1. Rh2O3 in R-3c, -0.8% biaxial strain in the (0001) plane: DFT (PBE) lattice constant a 5.134 Å, lattice constant c 14.16 Å, density 7.822 g/cm³, mean distance to the nearest neighbour 2.043 Å, shortest distance from O to its first shell of neighbours 2.043 Å, longest distance from O to its first shell of neighbours 2.081 Å [experiment: unstrained Rh2O3 (corundum type, R-3c): a = 5.11, c = 13.82 Å; unstrained Rh2O3 (hexagonal, R-3c): density 8.2 g/cm³ (298 K)]
2. L12 Ag3Mg: SCAN energy of formation -0.16 eV per atom
3. Mo2Zr2C3Si in P6_3mc, no. 186: DFT (PBEsol) energy of formation -0.54 eV per atom
4. Ge2SiC in P3m1, at 8 GPa: DFT-LDA volume 16.0 Å³ per atom
5. W4S3Se2Te3 in Pm, no. 6, (001) in-plane biaxial strain of -1.5%: optB88-vdW volume 23.2 Å³ per atom
6. ScBN2 in Pmmn: rev-vdW-DF2 density 3.627 g/cm³, mean distance to the nearest neighbour 1.661 Å, lattice constant a 2.833 Å, lattice constant b 4.713 Å, lattice constant c 5.745 Å, mean distance from the Sc site to its first shell of neighbours 2.056 Å
7. BiIn2Al2As2Sb in Pmm2, no. 25: PBE+D4 volume 29.4 Å³ per atom
8. PtAuRuAl in Pmmm, at 9 GPa: DFT (PBE) density of states within about 0.2 eV of the Fermi level 0.829 states/eV per atom, mean Fermi velocity 3.896 10⁵ m/s
9. ZrHfSi2O8 in I-4, no. 82: DFT (PBE) (remark: doubtful: it includes the strain energy of another functional's geometry) energy of formation -3.01 eV per atom
10. HfZn2SiO6 in R3, no. 146: r2SCAN+rVV10 calculated smallest direct gap 3.978 eV
11. MgCdZn4S6 in R3m: r2SCAN+rVV10 calculated smallest direct gap 2.308 eV
12. silicon-III: DFT (PBE) shear modulus (Hill average) 66.18 GPa, Young's modulus (Hill average) 157.7 GPa, energy relative to the diamond structure 158.0 meV/atom, Poisson's ratio (Hill average) 0.192, Vickers hardness (empirical estimate) 9.993 GPa, longitudinal speed of sound in a polycrystal 8.283 km/s [experiment: Si (Fd-3m): shear modulus 66.2 GPa, Young's modulus 163 GPa, Poisson's ratio 0.279, Vickers hardness 12 GPa; Si (diamond structure, Fd-3m): longitudinal speed of sound 8433 m/s]
13. ReMoSe4 in P-6m2, no. 187: DFT-LDA (remark: doubtful) density of states within about 0.2 eV of the Fermi level 0.517 states/eV per atom, largest spin moment on one atom 0.000 μB
14. ScAlN2 in Cm: RPBE calculated smallest direct gap 2.306 eV
15. Al2CaSrO6 in P4/mmm, no. 123, at 9 GPa: SCAN density of states within about 0.2 eV of the Fermi level 0.599 states/eV per atom
16. HfZrSe2Te2 in P-3m1, -1.5% biaxial strain in the (0001) plane: DFT-LDA density of states within about 0.2 eV of the Fermi level 0.268 states/eV per atom